Q: What does optPBE-vdW give for trigonal ordered In$_{0.5}$Ga$_{0.5}$P$_{0.25}$Sb$_{0.75}$ in P3m1, #156 (ε$_{biax}$ = -2.4% in the (0001) plane, all other strains zero)?
A: The energy relative to the unstrained structure is 11.67 meV per atom and the average in-plane normal stress (+ tensile, − compressive) is -2.565 GPa.

Q: What does HSE06 give for monoclinic Mg$_{3}$Mn$_{3}$Se$_{2}$Te$_{4}$ in Cm, #8?
A: The calculated E$_{g}$ is 2.45 eV.

Q: What does MS-B86bl give for tetragonal PbCdSeTe in P4/nmm, #129?
A: The absorption edge at α = 10 μm⁻¹ is 1.337 eV, the R at 589 nm is 56.77 %, the extinction coefficient κ (λ = 589 nm) is 3.152, the n at 193 nm is 1.275 and the extinction coefficient κ (λ = 193 nm) is 1.669.

Task: estimate the r2SCAN result for tetragonal AlFe$_{8}$ in I4/mmm, #139.
Answer: DOS near E$_{F}$ (about ±0.2 eV) 0.670 states/eV per atom, spin polarization around the Fermi energy -48.61 % and largest on-site spin moment 2.693 μB

Q: What does r2SCAN give for hexagonal SnZnY in P6$_{3}$/mmc, #194 (+0.5% isotropic strain within the (0001) plane)?
A: The atomic volume is 22.6 Å³/atom.

Task: estimate the PBEsol result for tetragonal AlNi$_{2}$Ca in P4/mmm, #123.
Answer: formation enthalpy -0.25 eV atom⁻¹

Q: What does r2SCAN give for tetragonal Au$_{4}$AgSc$_{5}$ in P4/mmm, #123?
A: The atomic volume is 19.6 Å³/atom.

Task: estimate the MACE-MPA-0 (machine-learned potential) result for monoclinic NiCs$_{2}$Te$_{2}$ in C2/m, #12 (remark: without LO-TO splitting).
Answer: highest phonon wavenumber at q = 0 (without LO–TO splitting) 219 cm⁻¹

Q: What does TM give for AgBiTe2 in I-42d?
A: The harmonic mean of the directional hole effective masses is 0.705 mₑ.

Task: estimate the PBEsol result for tetragonal LuAsSb in P4/nmm, #129 (fixed CeAsSb cell) (remark: doubtful).
Answer: DOS near E$_{F}$ (about ±0.2 eV) 0.646 states/eV per atom

Q: What does PET-OMat-S (machine-learned potential) give for orthorhombic PtNbTiSi$_{3}$ in Amm2, #38?
A: The lowest ω$_{opt}$(Γ) (< 0 if imaginary) is 80.98 cm⁻¹.

Q: What does mBEEF give for PbZrO3 in R-3?
A: The atomic volume is 18.2 Å³/atom.
As measured, PbZrO3 (Pbam) has a volume of 14.25 Å³/atom (300 K, diffraction).

Task: estimate the MACE-MPA-0 (machine-learned potential) result for tetragonal Ga$_{4}$Ru$_{5}$Mn in P4/mmm, #123.
Answer: lowest ω$_{opt}$(Γ) (< 0 if imaginary) 66.68 cm⁻¹

Q: What does r2SCAN+D3(BJ) give for LaHAt2 in R3m, No. 160 (remark: doubtful)?
A: The electron band mass is 0.99 mₑ.

Task: estimate the PBEsol result for orthorhombic AuPt$_{3}$Zr$_{2}$Hf$_{2}$ in Fmm2, #42.
Answer: atomic volume 18.5 Å³/atom

Q: What does PBEsol give for tetragonal ordered ScHf$_{2.5}$Zr$_{0.5}$N$_{4}$ in I4/mmm, #139 (external pressure of 4 GPa)?
A: The DOS near E$_{F}$ (about ±0.4 eV) is 0.278 states/eV per atom.

Task: estimate the r2SCAN result for tetragonal Ti$_{2}$LaBaS$_{5}$ in P4/mmm, #123.
Answer: elastic tensor component C$_{33}$ 114.7 GPa, elastic tensor component C$_{44}$ 27.30 GPa, Poisson's ratio ν$_{H}$ in the Hill approximation 0.275, aggregate compressional wave velocity V$_{P}$ 5.430 km/s, transverse wave speed c$_{T}$ in a polycrystalline solid 3.023 km/s and Debye temperature (elastic) 356.9 K

Task: estimate the r2SCAN result for orthorhombic In$_{2}$Au in Pnma, #62 (-1% isotropic strain within the (001) plane).
Answer: atomic volume 22.3 Å³/atom
Experimentally, unstrained In2Au (Fm-3m) has a volume of 22.91 Å³/atom (diffraction).

Q: What does PET-MAD-S 1.6 (machine-learned potential) give for monoclinic AuCu$_{3}$Rh$_{2}$La$_{4}$ in Cm, #8 (+2% isotropic strain within the (001) plane)?
A: The energy relative to the unstrained structure is 3.386 meV per atom and the average in-plane normal stress (+ tensile, − compressive) is 1.080 GPa.

Q: What does r2SCAN give for delafossite silver indium oxide?
A: The electron band mass is 0.31 mₑ.

Task: estimate the SOGGA result for Mn2Fe2PdNi3 in C2/m (remark: doubtful: it includes the strain energy of another functional's geometry).
Answer: formation enthalpy -0.01 eV atom⁻¹

Task: estimate the r2SCAN result for monoclinic Zn$_{3}$Ni$_{2}$Hf$_{2}$ in C2/m, #12.
Answer: atomic volume 14.8 Å³/atom

Task: estimate the vdW-DF result for monoclinic sulfur (S) in P2$_{1}$/c, #14 (external pressure of 4 GPa).
Answer: electron band mass 1.14 mₑ

Q: What does r2SCAN give for Ti5Co6Ni in Immm?
A: The maximum first-shell bond length around cobalt is 2.914 angstrom.

Q: What does MACE-MPA-0+D3(BJ) (machine-learned potential) give for cubic lithium hexahydridoplatinate(IV) (Li$_{2}$PtH$_{6}$) in Fm$\bar{3}$m, #225 (-2% [110] uniaxial strain)?
A: The atomic volume is 8.0 Å³/atom.

Q: What does r2SCAN+rVV10 give for tetragonal Ir$_{2}$SrSi$_{2}$ in I4/mmm, #139?
A: The DOS near E$_{F}$ (about ±0.2 eV) is 0.244 states/eV per atom.

Q: What does WC give for trigonal Zn$_{2}$Ni$_{2}$NbTi in P$\bar{3}$m1, #164?
A: The DOS near E$_{F}$ (about ±0.2 eV) is 0.475 states/eV per atom.

Task: estimate the DD-r2SCANH result for Ba2BiNbO6 in I4/m (on the lattice of Ba2TlNbO6).
Answer: calculated E$_{g}$ 3.47 eV
As measured, Ba2BiNbO6 (double perovskite, R-3) has a band gap of 2.8 eV (film, 300 K, UV-vis-NIR absorption).

Q: What does r2SCAN+D3(BJ) give for rhombohedral ordered AlP$_{0.2}$As$_{0.8}$ in R$\bar{3}$m, #166 (+1.2% [0001] uniaxial strain)?
A: The calculated E$_{g}$ is 0.00 eV.

Q: What does r2SCAN give for rhombohedral ZnNiCo$_{2}$Sc$_{4}$ in R$\bar{3}$m, #166 (+4.5% [1$\bar{1}$00] uniaxial strain, lateral dimensions fixed)?
A: The mean distance to the closest neighbouring atom is 2.695 angstrom, the shortest Ni nearest-neighbour distance is 2.680 angstrom and the maximum first-shell bond length around nickel is 2.834 angstrom.

Q: What does PBEsol give for BaSr4Ca in Amm2?
A: The DOS near E$_{F}$ (about ±0.2 eV) is 1.364 states/eV per atom.

Task: estimate the LDA result for tetragonal SbGaO$_{3}$ in P4mm, #99.
Answer: harmonic mean of the directional hole effective masses 0.561 mₑ